We ran DFT (PBEsol) on K2BiSbS2Te2 in Pm (3 + 3 superlattice) and found that its average bond length from Bi to its 6 closest atoms is 2.986 Å and its average bond length from Sb to its 6 closest atoms is 2.930 Å. We ran HSE06 hybrid DFT on Na2SrSeS in P-3m1 (4 + 4 superlattice) and found that its volume is 26 Å³/atom. When Ta2Pd5Ir5 in P2/c (2 + 2 superlattice) is calculated with PET-OMAD-S (machine-learned potential), the formation energy from the elements is -0.4 eV per atom. When Cd₂In₂BiSbSe₂ in Pm (1 + 1 superlattice) is calculated with DFT (PBEsol), the formation energy from the elements is -0.2 eV per atom. We ran r2SCAN0 on In₃P₂As in I-4m2 and found that its theoretical band-gap energy is 1.8 eV. When Mg₃ZnSeSTe₂ in Pm (2 + 2 superlattice) is calculated with PET-MAD-S 1.6 (machine-learned potential), the compression modulus is 45 GPa. We ran r2SCAN meta-GGA on HfTiCSi in Pm and found that its volume is 14 Å³/atom. When AlInB₄ in Pmma (2 + 2 superlattice) is calculated with HSE06 hybrid DFT, the density of states within about 0.4 eV of the Fermi energy is 0.140 states/eV per atom. We ran PET-OMat-S (machine-learned potential) on Rh₂Cu₃Ni₃ in Pmmn (2 + 2 superlattice) and found that its volume is 12 Å³/atom. We ran r2SCAN meta-GGA on RuCoCuGa in P4mm and found that its volume is 12 Å³/atom. We ran mBEEF on Cr3Fe3N2 in P321 (1 + 1 superlattice) (remark: doubtful: it includes the strain energy of another functional's geometry) and found that its formation energy from the elements is 0.1 eV per atom. When BaSrCa2Ag2 in Amm2 (1 + 1 superlattice) is calculated with DFT (PBEsol), the volume is 34 Å³/atom. We ran HSE06 hybrid DFT on AgPSe in Pnma and found that its theoretical band-gap energy is 0.0 eV. We ran PET-OMat-S (machine-learned potential) on Mg₄RhAu₂Ag in R-3m and found that its C44 is 25.91 GPa, its Hill-averaged Poisson ratio is 0.347, its polycrystalline longitudinal elastic wave velocity vl is 3.794 km/s, its shear sound speed (polycrystalline) is 1.836 km/s and its Debye temperature ΘD from the average sound velocity is 237.8 K. We ran r2SCAN meta-GGA on ZrIn₃ in I4/mmm and found that its theoretical band-gap energy is 0.0 eV. We ran DFT (PBEsol) on In2N in P63mc and found that its volume is 17 Å³/atom. We ran r2SCAN meta-GGA on Al₂NbVO₈ in F-43m (1 + 1 superlattice) and found that its formation energy from the elements is -2.8 eV per atom. We ran DFT (PBEsol) on SnSiO4 in I41/a and found that its photon energy at which the absorption coefficient reaches 10 μm⁻¹ is 3.702 eV, its reflectance at 589 nm is 15.15 %, its index of refraction at 589 nm is 2.274, its k at 589 nm is 0.026, its index of refraction at 193 nm is 2.156 and its k at 193 nm is 0.497. We ran DFT (PBEsol) on Au₂Ga in I4/mmm and found that its formation energy from the elements is -0.1 eV per atom. We ran r2SCAN meta-GGA on Heusler FeCo₂Ge and found that its net magnetization is 1.5 μ_B/atom. Experimentally, it has a saturation moment per atom of 1.498 μB (polycrystal, saturation magnetization). We ran OFR2 on Zr₂Ta₂SeSTe₆ in P3m1 (2 + 2 superlattice) and found that its density of states within about 0.4 eV of the Fermi energy is 0.443 states/eV per atom. We ran vdW-DF-C09 on LaCuAu₂ in Cmcm (remark: doubtful: it includes the strain energy of another functional's geometry) and found that its formation energy from the elements is -0.4 eV per atom. We ran HSE06 hybrid DFT on La₄MgAgPb₂ in P4/mmm (1 + 1 superlattice) and found that its formation energy from the elements is -0.5 eV per atom. When TiPtSi₂ in Cmcm is calculated with DFT-LDA, the density of states within about 0.4 eV of the Fermi energy is 0.367 states/eV per atom.